Simulation summary

* FeB-type HfSi in Pnma, (001) surface, 10.5 Å film: revPBE (remark: doubtful: it includes the strain energy of another functional's geometry) surface energy σ 2.19 J m⁻²
* Cs-I: PET-OMAD-S (machine-learned potential) average volume per atom 108.1 A^3/atom [experiment: volume 111.66 Å³/atom (78 K, diffraction)]
* zinc-blende GaP in #216: HSE06 calculated electronic band gap 2.37 eV [experiment: band gap 2.35 eV (an indirect gap, at 1.3 K)]
* PtZnO2 in P4/nmm, sheet, 1 layer: HSE06@PBE calculated electronic band gap 2.18 eV
* CoNi2B3 in C2/m: r2SCAN (remark: doubtful: it includes the strain energy of another functional's geometry) E_form -0.26 eV per atom
* (010)-oriented SiO₂ surface in #9, 8.8 Å film: PBE valence band maximum below the vacuum level 6.60 eV [experiment: SiO2 (amorphous): ionisation energy 9.4 eV]
* (112̄0)-oriented Al₃PAs₂ surface in #156, 6.0 Å film: optB88-vdW (remark: doubtful: it includes the strain energy of another functional's geometry) surface energy σ 1.00 J m⁻²
* (111)-oriented L12 Ni₃Fe surface in #221, 8.2 Å film: PBE E_vac − E_F 5.01 eV
* AlGaNAs in #156, Ge_Al (4-fold site), 25% Ge: PBEsol unit-cell edge length a 3.545 Å, cell parameter along the c axis 12.09 Å, mean shortest interatomic distance from the doping site 1.942 Å, lattice volume change on a per-atom basis 1.057 %
* ordered Si₀.₅Ge₀.₅ in #156, P_Si (site 4 of 6), 1 in 18: HSE06 (remark: doubtful: the step to a band edge, which was taken from another method's bands, may not hold here) calculated E_LUMO − E_HOMO 0.000 eV
* (100)-oriented LiP₅ surface in #33, 5.3 Å film: HSE06 valence band maximum below the vacuum level 4.97 eV
* Ti₃IrSi₄ in #6, neutral Si_Ir, 32-atom cell: LDA N(E) within ~0.4 eV of E_F 0.569 states/eV per atom
* ordered WS₁.₅Se₀.₅ in #26, 2D sheet, 1 layer: HSEsol (remark: doubtful) E_vac − E_CBM 3.81 eV
* MoP, (101̄0)-cut slab, about 8 Å thick: PBE N(E) within ~0.2 eV of E_F 0.637 states/eV per atom
* CsTiCl₃ in #221: SevenNet-l3i5 (machine-learned potential) (remark: not the ground state) E_form -1.62 eV per atom [experiment: CsTiCl3 (P63/mmc): formation enthalpy -245.7 kcal/mol, or -2.131 eV/atom]
* SnZnS2 in R3m, sheet, 1 layer: LDA direction-averaged hole mass m_h (harmonic mean) 1.945 m0